orthorhombic silver sesquioxide (Ag2O3) [#43] by HSE06 hybrid DFT -> a 10.43 Å, unit-cell edge length b 12.74 Å, unit cell dimension c 3.819 Å, mass density 6.901 g/cc, mean nearest-neighbour distance 1.958 Å, smallest first-neighbour distance of silver 1.935 Å [measured: a = 10.49, b = 12.869, c = 3.664 Å (diffraction, on the paper's own axes), density 7.084 g/cm³]